Calculated properties

| crystal | symmetry | method | remark | result | experiment |
|---|---|---|---|---|---|
| Ca4AlSn3 | I4/mcm | PET-OMat-S (machine-learned potential) | - | elastic constant C44 21.69 GPa; Poisson's ratio (Hill average) 0.237; longitudinal speed of sound in a polycrystal 4.198 km/s; transverse speed of sound in a polycrystal 2.465 km/s; elastic Debye temperature 267.7 K | - |
| AgCd2GaO4 | I-42m, tetragonal | SevenNet-l3i5 (machine-learned potential) | - | elastic constant C44 29.63 GPa; Poisson's ratio (Hill average) 0.402; longitudinal speed of sound in a polycrystal 4.472 km/s; transverse speed of sound in a polycrystal 1.812 km/s; elastic Debye temperature 244.7 K | - |
| Nb4NiAs | P4/mcc, tetragonal | MACE-MPA-0 (machine-learned potential) | - | elastic constant C44 78.40 GPa; Poisson's ratio (Hill average) 0.347; longitudinal speed of sound in a polycrystal 5.762 km/s; transverse speed of sound in a polycrystal 2.791 km/s; elastic Debye temperature 366.9 K | - |
| SrSnS2F | P4/nmm, tetragonal | PET-MAD-S 1.6 (machine-learned potential) | - | elastic constant C44 25.46 GPa; Poisson's ratio (Hill average) 0.308; longitudinal speed of sound in a polycrystal 4.534 km/s; transverse speed of sound in a polycrystal 2.387 km/s; elastic Debye temperature 285.6 K | - |
| SrIr2Si2 | P4/nmm | MACE-MPA-0 (machine-learned potential) | - | elastic constant C44 55.06 GPa; Poisson's ratio (Hill average) 0.322; longitudinal speed of sound in a polycrystal 4.201 km/s; transverse speed of sound in a polycrystal 2.151 km/s; elastic Debye temperature 273.4 K | - |
| TiWCr2N2 | P4mm | PET-OMat-S (machine-learned potential) | - | elastic constant C44 119.5 GPa; Poisson's ratio (Hill average) 0.279; longitudinal speed of sound in a polycrystal 7.181 km/s; transverse speed of sound in a polycrystal 3.976 km/s; elastic Debye temperature 600.8 K | - |
| Hf3Fe2In | P4/mmm, tetragonal | PET-OMat-S (machine-learned potential) | - | elastic constant C44 42.93 GPa; Poisson's ratio (Hill average) 0.309; longitudinal speed of sound in a polycrystal 3.933 km/s; transverse speed of sound in a polycrystal 2.069 km/s; elastic Debye temperature 264.2 K | - |
| Nb2Co3Sn | P6_3/mmc, hexagonal | MACE-MPA-0 (machine-learned potential) | - | elastic constant C44 42.91 GPa; Poisson's ratio (Hill average) 0.361; longitudinal speed of sound in a polycrystal 5.535 km/s; transverse speed of sound in a polycrystal 2.579 km/s; elastic Debye temperature 354.9 K | - |
| CdZnSiGeAs4 | I-4, tetragonal | PET-MAD-S 1.6+D3(BJ) (machine-learned potential) | - | elastic constant C44 46.81 GPa; highest zone-centre vibration of the computed cell 368.2 cm⁻¹; energy of mixing from CdZnSi2As4 and CdZnGe2As4 in the I-4 structure 1.356 meV/atom; Poisson's ratio (Hill average) 0.276; longitudinal speed of sound in a polycrystal 4.668 km/s; transverse speed of sound in a polycrystal 2.595 km/s | - |
| MoWRu6Ge8 | R3, rhombohedral | MACE-MPA-0 (machine-learned potential) | - | elastic constant C44 74.15 GPa; highest zone-centre vibration of the computed cell 266.2 cm⁻¹; energy of mixing from WRu3Ge4 and MoRu3Ge4 in the R3 structure -1.449 meV/atom; Poisson's ratio (Hill average) 0.291; longitudinal speed of sound in a polycrystal 5.266 km/s; transverse speed of sound in a polycrystal 2.859 km/s | - |
| ZrTl2Ga | Fmmm, orthorhombic | PET-MAD-S 1.6 (machine-learned potential) | - | elastic constant C44 29.38 GPa; Poisson's ratio (Hill average) 0.288; longitudinal speed of sound in a polycrystal 3.310 km/s; transverse speed of sound in a polycrystal 1.805 km/s; elastic Debye temperature 214.6 K | - |
| Mn2FeNi | I-4m2 | SevenNet-l3i5 (machine-learned potential) | doubtful: it relaxed to a cell whose proportions differ from the given one's by over 8% | elastic constant C44 126.8 GPa; Poisson's ratio (Hill average) 0.345; longitudinal speed of sound in a polycrystal 5.604 km/s; transverse speed of sound in a polycrystal 2.724 km/s; elastic Debye temperature 406.9 K | - |
| Ni2CuIn | I-4m2, tetragonal | PET-OMat-S (machine-learned potential) | - | elastic constant C44 61.11 GPa; Poisson's ratio (Hill average) 0.374; longitudinal speed of sound in a polycrystal 4.551 km/s; transverse speed of sound in a polycrystal 2.039 km/s; elastic Debye temperature 288.8 K | - |
| tetragonal PbTiO3 | P4mm | PBEsol | - | elastic constant C44 57.20 GPa; Poisson's ratio (Hill average) 0.258; longitudinal speed of sound in a polycrystal 4.247 km/s; transverse speed of sound in a polycrystal 2.426 km/s; elastic Debye temperature 345.0 K | C44 = 65 GPa (perovskite, 300 K, Brillouin scattering), Poisson's ratio = 0.2 (tetragonal perovskite), Debye temperature = 337 K (polycrystal, calorimetric, specific heat) |
| Ti2GeO6 | P42/mnm | SevenNet-0+D3(BJ) (machine-learned potential) | - | elastic constant C44 100.3 GPa; Poisson's ratio (Hill average) 0.290; longitudinal speed of sound in a polycrystal 8.458 km/s; transverse speed of sound in a polycrystal 4.602 km/s; elastic Debye temperature 704.1 K | - |
| MgMn2F6 | R-3, rhombohedral | MACE-MPA-0 (machine-learned potential) | - | elastic constant C44 19.56 GPa; Poisson's ratio (Hill average) 0.298; longitudinal speed of sound in a polycrystal 5.062 km/s; transverse speed of sound in a polycrystal 2.715 km/s; elastic Debye temperature 352.4 K | - |